formula; space group; case; functional; result; measured
As1 Ga3 P2; I-4m2, No. 119; -3% biaxial strain in the (001) plane; SCAN; V/N 20.3 A^3/atom; -
As1 Ba2 Hg1 Sb1; P2_1/m, No. 11; -; HSE06; E_f -1.00 eV per atom; -
Cs3KAg4O4; P1; -; SevenNet-l3i5 (machine-learned potential); V/N 29.9 A^3/atom; -
Ti5Fe; P4/mmm; -; TM; V/N 15.6 A^3/atom; -
In1 Pd1 Pt1 Zr1; F-43m, No. 216; -; HSE06; theoretical band gap 0.00 eV; -
BaZnGa; Imm2; -; PBEsol; "isotropic aggregate V_P 3.001 km s⁻¹; S-wave velocity of the polycrystalline material 1.698 km s⁻¹; θ_D^el 193.4 K"; -
MgZrF6; Fm-3m; -; PBEsol; bulk elastic modulus 77 GPa; -
Hf1 S4 Si1; I4_1/amd, No. 141; -; PBEsol; V/N 20.5 A^3/atom; -
tetrataenite (NiFe); -; +3% uniaxial strain along [100]; r²SCAN+SOC; magnetic moment 1.79 μB per atom; unstrained Fe0.5Ni0.5 (alloy, Fm-3m): saturation moment per atom 1.69 μB (experimental value quoted from Swartzendruber et al.)
Lu2 Rh1 Zr1; P4/mmm, No. 123; -; MS2; theoretical band gap 0.00 eV; -
ordered Ta0.25Nb0.75C; Pm-3m, No. 221; -; PBEsol; V/N 11.0 A^3/atom; -
ordered Hg0.4Zn0.6S0.8Se0.2; R3m, No. 160; -; optB86b-vdW; theoretical band gap 0.00 eV; -